DFT results

Q: What does PBE+D3(BJ) give for HgZnSTe in P3m1?
A: The V/N is 26.9 Å3/atom.

Q: What does r²SCAN give for rock-salt YSe in Fm-3m (at 2 GPa)?
A: The V/N is 23.4 Å3/atom.
As measured, YSe (Fm-3m) at ambient pressure has a volume of 23.19 Å³/atom (diffraction).

Q: What does GGA-PBEsol give for orthorhombic ordered GaP₀.₅As₀.₅ in Pmn2₁ (+2.4% uniaxial strain along [010])?
A: The V/N is 21.6 Å3/atom.

Q: What does PBE+U give for orthorhombic potassium cadmium chromium fluoride (K₂CdCrF₇) in Imma?
A: The V/N is 16.6 Å3/atom.

Q: What does GGA-PBEsol give for tetragonal potassium lanthanum manganese oxide (KLaMn₂O₆) in P4/mmm (spins ferromagnetic)?
A: The V/N is 10.9 Å3/atom.

Task: estimate the GGA-PBEsol result for hexagonal Mg₂Cu intermetallic in P6₂22 (-1% uniaxial strain along [1-100]).
Answer: V/N 17.6 Å3/atom
In experiments on unstrained Mg2Cu (Fddd), the volume is 18.22 Å³/atom (diffraction).

Task: estimate the PET-OMAD-S (machine-learned potential) result for Ba2LaTaO6 in R-3 (-1.5% uniaxial strain along [0001]).
Answer: V/N 16.0 Å3/atom

Task: estimate the PET-OMat-S (machine-learned potential) result for monoclinic scandium indium gallium nitride (ScInGaN₃) in C2/m.
Answer: V/N 11.5 Å3/atom

Task: estimate the GGA-PBE result for orthorhombic distrontium silicide in Pnma.
Answer: V/N 33.5 Å3/atom
Measurements on it find a volume of 33.35 Å³/atom (diffraction).

Q: What does GGA-PBEsol give for hexagonal LiRh intermetallic in P-6m2 (-2% biaxial strain in the (0001) plane)?
A: The V/N is 12.7 Å3/atom.

Q: What does PET-OMAD-S (machine-learned potential) give for BiSc2GaN4 in C2/m?
A: The V/N is 12.2 Å3/atom.

Task: estimate the GGA-PBE result for orthorhombic Si₃GeSn₂ in Imm2 (+3% uniaxial strain along [010]).
Answer: V/N 26.2 Å3/atom

Q: What does r²SCAN give for cubic lithium fluoride (LiF) in Fm-3m (at 10 GPa)?
A: The V/N is 7.1 Å3/atom.
When LiF (Fm-3m) at ambient pressure is measured, the volume is 8.17 Å³/atom (diffraction).

Task: estimate the r²SCAN result for cubic hafnia in Fm-3m (remark: doubtful).
Answer: V/N 10.6 Å3/atom
Measurements on it find a volume of 11.15 Å³/atom (diffraction).

Q: What does GFN1-xTB (tight binding) give for rhombohedral ordered Sn₀.₁Si₀.₄Ge₀.₅ in R3m (-2% biaxial strain in the (0001) plane)?
A: The V/N is 23.4 Å3/atom.

Q: What does GGA-PBE give for monoclinic molybdenum cobalt sulfide (Mo₂CoS₄) in C2/m (-2.25% biaxial strain in the (010) plane)?
A: The V/N is 14.8 Å3/atom.
Experiment gives unstrained Mo2CoS4 (C2/m) a volume of 15.82 Å³/atom (diffraction).

Task: estimate the MACE-MPA-0 (machine-learned potential) result for rhombohedral lithium bismuth lead oxide (LiBiPb₂O₆) in R3.
Answer: V/N 14.4 Å3/atom

Q: What does GGA-PBEsol give for RbFe2Bi2 in I4/mmm (spins ferromagnetic)?
A: The V/N is 24.4 Å3/atom.

Q: What does GGA-PBEsol give for Nb6PbGe in P-6m2?
A: The V/N is 17.8 Å3/atom.

Task: estimate the DFT-LDA result for B20 RhSi in P213.
Answer: V/N 12.6 Å3/atom
In the lab, RhSi (P21/c) shows a volume of 13.04 Å³/atom (diffraction).

Task: estimate the GGA-PBE result for monoclinic Nb₂O₂F₃ in C2/c (+2% biaxial strain in the (001) plane).
Answer: V/N 13.4 Å3/atom
Experiment gives unstrained Nb2O2F3 (C2/c) a volume of 12.79 Å³/atom (296 K, diffraction).

Task: estimate the GGA-PBE result for tetragonal ZnBaAsF in P4/nmm.
Answer: V/N 21.9 Å3/atom

Q: What does PET-OMAD-S (machine-learned potential) give for SnSiO4 in Pc (+4.5% biaxial strain in the (001) plane)?
A: The V/N is 18.3 Å3/atom.

Task: estimate the GGA-PBEsol result for monoclinic Hf₃CN₂ in P2/m.
Answer: V/N 11.6 Å3/atom

Task: estimate the PBE+U result for triclinic silver nickel molybdenum oxide (Ag₂NiMo₂O₈) in P-1.
Answer: V/N 14.3 Å3/atom

Task: estimate the GGA-PBEsol result for GaAlAsSb in Pmm2 (-0.75% uniaxial strain along [100]).
Answer: V/N 25.7 Å3/atom

Task: estimate the SevenNet-l3i5 (machine-learned potential) result for cuprite (copper(I) oxide).
Answer: V/N 13.1 Å3/atom
Measurements on it find a volume of 12.96 Å³/atom (diffraction).

Task: estimate the r²SCAN result for Al5B2P7 in R3m.
Answer: V/N 18.0 Å3/atom

Task: estimate the GGA-PBE result for face-centered cubic palladium.
Answer: V/N 15.5 Å3/atom
Measurements on it find a volume of 14.75 Å³/atom (diffraction).

Task: estimate the PET-MAD-S 1.6+D3(BJ) (machine-learned potential) result for rhombohedral Sb₂Se₂Te in R3m.
Answer: V/N 28.9 Å3/atom
In the lab, it shows a volume of 28.79 Å³/atom (diffraction).

Task: estimate the PET-OMat-S (machine-learned potential) result for hexagonal platinum titanium silicide (Pt₆TiSi₂) in P-6.
Answer: V/N 15.2 Å3/atom

Q: What does PET-MAD-S 1.6 (machine-learned potential) give for wurtzite aluminum nitride in P6₃mc (+2% uniaxial strain along [0001])?
A: The V/N is 10.5 Å3/atom.
Experimentally, unstrained AlN (P63mc) has a volume of 10.43 Å³/atom (diffraction).